A substitutional zinc impurity at the indium site in InBi (indium bismuthide) (space group P4/nmm, tetragonal) (1 in 16) was studied in rev-vdW-DF2 (remark: doubtful: it includes the strain energy of another functional's geometry), where its substitutional energy equals 0.47 eV. Within LDA, Al$_{2}$LaO$_{6}$Y (space group R32, rhombohedral) (remark: doubtful: the cell and its end members may not have kept one structure) is found to have an enthalpy of mixing ΔH$_{mix}$ from the R$\bar{3}$c end members LaAlO$_{3}$ and YAlO$_{3}$ of 16.91 meV atom⁻¹. Within r2SCAN+D3(BJ), a substitutional bismuth impurity at the tellurium site (3-fold site) in a sheet of Sb$_{2}$Te$_{3}$ (antimony telluride) (1 in 21) is found to have a computed widest band gap in the vicinity of the Fermi level of 0.885 eV and a computed electronic gap between occupied and empty levels of 0.000 eV. Within PET-MAD-S 1.6 (machine-learned potential), InN$_{3}$ScY (space group Imm2, orthorhombic) is found to have a bulk modulus K of 182 GPa. Within PBE, the ordered GeS$_{0.5}$Te$_{0.5}$ (0 1 0) surface (space group Cm, monoclinic) (8.1 Å film) is found to have a nearest-neighbor distance averaged over all atoms of 2.518 angstrom, a slab thickness d between the centres of the outermost atoms of 6.364 angstrom and a shortest interatomic contact of 2.369 angstrom. A sheet of Al$_{4}$GaInSe$_{4}$Te$_{2}$ was studied in HSE06@PBE, where its computed band gap equals 2.43 eV. Within PBEsol, the R-niobium pentoxide (1 1 0) surface (space group C2/m, monoclinic) (3.7 Å film) is found to have a VBM depth below vacuum of 6.78 eV. Experimentally, Nb2O5 (phase not stated) has an ionisation energy of 7.79 eV. Within PBE, a (0001) film of Ag (silver) (about 7 Å thick, with Co for the outermost Ag) is found to have a magnetic moment per atom of 1.22 μB per atom. Within EAM (force field), W4TaMo3 (space group Pm) is found to have an isotropic shear modulus μ (Hill approximation) of 115.8 GPa, a polycrystalline Young's modulus (Hill) of 302.7 GPa, a maximum zone-centre phonon frequency ω$_{max}$ of the modelled cell of 304.7 cm⁻¹, an enthalpy of mixing ΔH$_{mix}$ from the Ama2 end members WMo and WTa of -28.16 meV atom⁻¹, a Poisson's ratio from the Hill-averaged bulk and shear moduli of 0.307 and a longitudinal sound speed in the polycrystalline material of 5.287 km/s. Within PBE+U, the rutile titanium dioxide (0 0 1) surface (7.4 Å film) is found to have a VBM depth below vacuum of 5.61 eV. Measurements on it find an ionisation energy of 7.36 eV (single crystal, (001) face, photoelectron spectroscopy). ordered Ge$_{0.875}$Si$_{0.125}$ (space group Amm2, orthorhombic) was studied in PBE, where its a-axis lattice constant equals 4.056 angstrom, its unit-cell parameter b equals 8.106 angstrom and its cell parameter along the c axis equals 11.43 angstrom. Within optB86b-vdW, a sheet of HfSeTe (space group P3m1, trigonal) (3 layers) is found to have a cleavage energy of 0.39 J/m². Bi substituting for Ge in ThRu2Ge2 (space group I4/mmm) (1 in 10) was studied in r2SCAN+SOC (remark: doubtful: it includes the strain energy of another functional's geometry), where its substitutional energy equals 2.09 eV. Within LAK, a neutral Mo vacancy (site 1 of 2) in W2Mo3N5 (space group P-6m2) (40-atom cell) is found to have a density of electronic states g(E) within roughly 0.4 eV on either side of the Fermi level of 0.467 states/eV per atom. ordered Ta$_{0.5}$Nb$_{0.5}$P (space group C2, monoclinic) was studied in PET-OMAD-S (machine-learned potential), where its mean atomic volume equals 15.5 Å3/atom. La$_{3}$S$_{2}$Te (space group I4/mmm, tetragonal) was studied in r2SCAN, where its Debye temperature from elastic constants equals 264.3 K. the α-quartz beryllium fluoride (0001) surface (space group P3$_{1}$21, trigonal) (5.3 Å film) was studied in r2SCAN, where its slab thickness d between the centres of the outermost atoms equals 4.216 angstrom. Within PBEsol, neutral vanadium on the Cr site (6-fold site) in a sheet of VCr₂SeSTe₄ (relative to the pure elements, supercell of 27 atoms) (remark: not the ground state; doubtful) is found to have a formation energy of -0.87 eV. Within HSE06, a (10-11) film of Sb (antimony) (about 11 Å thick) is found to have a computed band gap of 0.00 eV. ordered BiAl₀.₅Ga₀.₅O₃ (space group R3) was studied in PBE+D3(BJ), where its m$_{e}$* equals 0.52 m_e. the ordered Mg$_{0.5}$Cd$_{0.5}$Ag (1 1 0) surface (space group Fm$\bar{3}$m, cubic) (4.7 Å film) was studied in LDA, where its workfunction equals 4.01 eV. The (10-10) surface of wurtzite MgTe (space group P63mc) (15.8 Å film) was studied in HSE06@PBE, where its computed smallest valence-to-conduction band gap at the same k-point equals 3.249 eV. Experimentally, bulk MgTe (β, wurtzite, P63mc) has a band gap of 3.49 eV (direct). Within PBE, the chalcopyrite magnesium silicon nitride (1 1 0) surface (space group I$\bar{4}$2d, tetragonal) (6.5 Å film) is found to have a computed smallest valence-to-conduction band gap at the same k-point of 2.589 eV. In the lab, MgSiN2 (Pna21) shows a smallest direct gap of 6.35 eV (film, optical transmittance). the AlBiGaInSb$_{4}$ (1 0 0) surface (space group I$\bar{4}$, tetragonal) (12.8 Å film) was studied in r2SCAN (remark: doubtful: it includes the strain energy of another functional's geometry), where its specific surface energy equals 0.29 J/m². Cu$_{2}$NiPt (space group C2/m, monoclinic) was studied in PET-OMat-S (machine-learned potential), where its bulk modulus K equals 183 GPa. A neutral S vacancy (next to 4 Pb and 2 Sn) in SnPb3S4 (space group Cmmm) (32-atom cell, from the pure elements) was studied in optB88-vdW, where its formation energy equals 2.41 eV. Within PBEsol, MgGeO$_{3}$ (magnesium metagermanate) (space group C2/m, monoclinic) is found to have a computed band gap of 2.28 eV. In the lab, MgGeO3 (Pbca) shows an optical gap of 5.68 eV (polycrystal, 295 K, diffuse reflectance). A (1 1 1) slab of PdSe$_{2}$ (palladium diselenide) (space group Pa$\bar{3}$, cubic) (11.0 Å film) was studied in PBE, where its nearest-neighbor distance averaged over all atoms equals 2.529 angstrom, its slab thickness d between the centres of the outermost atoms equals 9.181 angstrom and its shortest interatomic contact equals 2.486 angstrom. Within r2SCAN, a neutral O vacancy (next to 1 Al and 2 Ta) in AlTaO4 (space group P2/c) (24-atom cell, from the pure elements) (remark: doubtful: it includes the strain energy of another functional's geometry) is found to have a formation energy of 6.64 eV. A substitutional tin impurity at the aluminum site (next to 6 Al and 8 Ru) in Al$_{5}$Cu$_{3}$Ru$_{2}$ (space group P4/mmm, tetragonal) (1 in 20) was studied in vdW-DF2 (remark: doubtful: it includes the strain energy of another functional's geometry), where its substitutional energy equals 2.32 eV. Within PBE, the (11-20) surface of Al2AsSb (space group R3m) (12.6 Å film) is found to have a VBM depth below vacuum of 4.95 eV. GeI$_{2}$ (germanium diiodide) (space group R$\bar{3}$m, rhombohedral) was studied in rVV10, where its bulk modulus K equals 19 GPa.